DFT results

According to PBE, the trigonal Al3Ga2InSb6 (10-10) surface [P31m] (d_slab = 6.7 Å) has an ionisation energy of 5.0 eV. According to SevenNet-0 (machine-learned potential), Li substituting for Pd in GdPd2P2 [I4/mmm] (1 in 10) has an energy of substitution of -0.3 eV. According to r2SCAN, cadmium incorporated on the silver sublattice (CdAg) in cubic AgYCs2F6 [Fm-3m] (substitution level 1/4) has a unit cell dimension a of 9.267 angstrom, a ⟨dNN⟩ (dopant site, 6-fold coordination) of 2.481 angstrom and a relative variation of the volume per atom of 1.456 %. According to PBE+D3, a slab cut parallel to the (100) plane of BaHCl (~9 Å thick, outermost Ba replaced by Pb) has a calculated minimum vertical band gap of 2.308 eV. According to MACE-MPA-0 (machine-learned potential), the monoclinic Co3Fe (001) surface [C2/c] (d_slab = 8.1 Å) has a surface energy of 2.1 J m-2. According to PBE, the (11-20) surface of 2H-BaMnO3 [P63/mmc] (8.6 Å film) (remark: not the ground state) has an avg. NN distance rNN of 2.056 angstrom, a slab thickness d between the centres of the outermost atoms of 8.112 angstrom and a separation of the closest pair of atoms of 1.843 angstrom. According to PET-OMat-S (machine-learned potential), indium incorporated on the magnesium sublattice (InMg) in orthorhombic ScMgB4 [Pmmm] (substitution level 1/4) has an energy of substitution of 1.9 eV. According to PBE+D3(BJ), a 2D slab of trigonal Pd3P2S8 [P-3m1] (2-layer slab) has an ionisation energy of 6.3 eV. According to PBEsol, a neutral Y vacancy in AlB2-type YB2 [P6/mmm] (24-atom cell) has a density of states N(E) averaged over approximately EF ± 0.4 eV of 0.323 states/eV per atom. According to PBE, a neutral fluorine monovacancy (VF) (next to 3 F, 2 Lu and 1 Y) in monoclinic LuYF6 [P2/m] (32-atom host supercell) has a total spin magnetic moment of the cell of 1.001 μB and a max. atomic spin moment ms of 0.173 μB. At the PBE level, the neutral hydrogen self-interstitial (H_i) in cotunnite-type CaH2 [Pnma] (Ca-rich case, periodic cell with 24 atoms) shows an energy of formation of 2.6 eV. According to r2SCAN, a neutral Sb-on-As antisite in Ga3AlAsSb3 [R3m] (32-atom cell, from the pure elements) (remark: doubtful: it includes the strain energy of another functional's geometry) has an energy of formation of 0.5 eV. At the PBEsol level, N substituting for O in Ba2LaTaO6 [R-3] (8.33% N) shows a calculated widest band gap in the vicinity of the Fermi level of 2.197 eV and a calculated ε(lowest unoccupied) − ε(highest occupied) of 0.258 eV. According to LDA, a sheet of WS3 [P4/ncc] (2 layers) has a calculated minimum vertical band gap of 1.135 eV. According to HSE06@PBE, the rhombohedral ZnCdSe2 (11-20) surface [R3m] (d_slab = 8.4 Å) has a calculated minimum vertical band gap of 2.349 eV. In experiments on bulk ZnCdSe2 (alloy, F-43m), the band gap is 2.1 eV (experimental value quoted from Adachi's 2009 compilation). According to PBEsol, monoclinic AlScLa2O6 [Cm] has an average electron effective mass of 0.64 mₑ. At the r2SCAN level, trigonal Al2YGe2 [P-3m1] shows a density of states N(E) averaged over approximately EF ± 0.4 eV of 0.296 states/eV per atom. According to PBE, the cinnabar-type HgTe (10-10) surface (d_slab = 10.9 Å) has an ionisation energy of 5.1 eV. Experimentally, HgTe (F-43m) has an ionisation energy of 5.5 eV (photoelectric threshold). According to HSE06+D3(BJ), rhombohedral ZnScInO4 [R3m] has a calculated widest band gap in the vicinity of the Fermi level of 3.494 eV and a calculated ε(lowest unoccupied) − ε(highest occupied) of 3.494 eV. At the r2SCAN+rVV10 level, a sheet of BiSbTe3 [R3m] (2 layers) (remark: doubtful) shows a conduction band minimum below the vacuum level of 4.4 eV. According to HSE06@PBE, ferroelectric LiNbO3 [R3c] has a calculated band gap of 5.5 eV. In experiments on it, the optical gap is 3.7 eV (298 K). At the PBE level, the trigonal SnGe2 (11-20) surface [P-3m1] (H-terminated 8.6 Å slab) shows a conduction band minimum below the vacuum level of 3.9 eV. According to r2SCAN, the rhombohedral Sr2N (11-20) surface [R-3m] (d_slab = 9.5 Å) has a density of states N(E) averaged over approximately EF ± 0.2 eV of 0.355 states/eV per atom. According to r2SCAN, the (100) surface of Ga4AlAs5 [Imm2] (8.1 Å film) has an avg. NN distance rNN of 2.433 angstrom, a slab thickness d between the centres of the outermost atoms of 6.518 angstrom and a separation of the closest pair of atoms of 2.419 angstrom. At the PBE+D3(BJ) level, the beta-Si3N4 (0001) surface (d_slab = 4.4 Å) shows a surface energy of 3.3 J m-2. Experimentally, Si3N4 (phase not stated) has a mean surface energy of 1.8 J/m² (clean powder surface). At the PBEsol level, a neutral interstitial fluorine atom (F_i) in trigonal Si2CGe [P3m1] (36-atom host supercell) shows a density of states N(E) averaged over approximately EF ± 0.4 eV of 0.192 states/eV per atom. At the revTPSS level, the c-Si (110) surface (H-terminated 7.7 Å slab) shows an ionisation energy of 4.8 eV. According to PBE, a neutral Zn vacancy (site 2 of 2) in Mg3CdZn2O6 [Pm] (24-atom cell) has a calculated widest band gap in the vicinity of the Fermi level of 1.379 eV and a calculated ε(lowest unoccupied) − ε(highest occupied) of 0.000 eV. According to HSE06, trigonal ZnMg2O3 [P-3m1] has a calculated widest band gap in the vicinity of the Fermi level of 4.940 eV and a calculated ε(lowest unoccupied) − ε(highest occupied) of 4.940 eV. At the AM05 level, P substituting for S (site 2 of 4) in Zn5S4Te [Cm] (1 in 12) shows a calculated widest band gap in the vicinity of the Fermi level of 1.157 eV and a calculated ε(lowest unoccupied) − ε(highest occupied) of 0.000 eV. At the PBEsol+D3 level, monoclinic AlGaIn2As3P [Cm] shows a calculated band gap of 0.6 eV. At the r2SCAN level, the monoclinic GeSn2N4 (010) surface [P21/m] (d_slab = 5.0 Å) shows a surface energy of 1.9 J m-2.